Computed values

Task: estimate the PET-OMat-S (machine-learned potential) result for MnNiB2P2 (Pm).
Answer: bulk elastic modulus 153 GPa

In the lab, unstrained CdTe (F-43m) shows a volume of 34.01 Å³/atom (diffraction).
Q: What does SCAN give for CdTe (cadmium telluride) ((001) biaxial strain, ε = +1.2%)?
A: The average volume per atom is 34.8 Å^3/atom.